Calculated properties

| Compound | Symmetry | System | Functional | Remark | Result | lab value |
|---|---|---|---|---|---|---|
| FeAl | Pm-3m | +1.6% biaxial strain in the (111) plane, other dimensions held | HSE06 hybrid DFT | - | average DOS within approximately ±0.2 eV of the Fermi level 0.338 states/eV per atom; DOS spin polarization near EF -45.42 %; largest on-site spin moment 2.570 Bohr magnetons | unstrained FeAl (Pm-3m): ordered moment = 0 μB (for Fe) |
| C14H6Br2O2 | P-1, #2 | at 2 GPa | HSE06+D3(BJ) | - | calculated min. direct gap 2.045 eV | - |
| Al3GaIn3Sb7 | R3m, #160 | - | r2SCAN meta-GGA | doubtful: the gap is so narrow that the bands may be inverted | effective mass of electrons 0.05 m0 | - |
| CO2 | P4_2/mnm, #136 | - | DD-RSH-CAM | - | calculated min. direct gap 12.54 eV | - |
| FeMgLiO3 | Imm2, #44 | +1.5% uniaxial strain along [001] | GGA-PBEsol | doubtful: it relaxed to a cell whose proportions differ from the given one's by over 8% | effective mass of electrons 2.85 m0 | - |
| GeSiO4 | P-421m | +0.8% biaxial strain in the (001) plane | HSE06@PBE | - | calculated VBM–CBM gap 4.99 eV | - |
| Al5Cu3NiRu | P4mm, #99 | - | HSE06 hybrid DFT | - | volume 13.0 Å3/atom | - |
| CuRuP | F-43m, #216 | - | MS1 | - | E_f -0.15 eV atom⁻¹ | - |